Crystal	Symmetry	Functional	Remark	Heat of formation [eV/atom]	experiment
BiCuOSe	P4/nmm	MS2	-	-0.65	-
Mg₃Al₂Si₃O₁₂ garnet	-	DFT-LDA	-	-3.22	formation enthalpy -6286.5 kJ/mol (pyrope, 298 K, assessed for consistency with phase equilibria)
In4Te3	Pnnm	HSE06 hybrid DFT	-	-0.37	formation enthalpy -235.5 kJ/mol (powder, 298.15 K, bomb calorimetry of the reaction with Te to InTe)
Nd3Te4	I-43d	optB88-vdW	-	-1.48	-
cubic BaSnO₃	-	DFT (PBE)	-	-2.17	-
m-Li₂ZrO₃	-	revPBE+D3	-	-2.79	formation enthalpy -1760.2 kJ/mol, or -3.0405 eV/atom (298.15 K)
spinel Sn3N4	Fd-3m	HSE06+D3	-	0.05	-
Cu₃N	Pm-3m	vdW-DF2	-	0.20	formation enthalpy 74.4 kJ/mol (D0_9, 298.15 K)
skutterudite CeOs₄P₁₂	-	BEEF-vdW	-	-0.59	-
magnetoplumbite (PbFe₁₂O₁₉)	-	HSE06+D3	D3 may have made this false	-1.73	-
zincblende CdS	F-43m	B3LYP	-	-0.83	formation enthalpy -147.6 kJ/mol (powder, 298 K, oxide melt drop solution calorimetry)
ZrIrSn	P-62c	r2SCAN, corrected for spin-orbit coupling	-	-0.83	-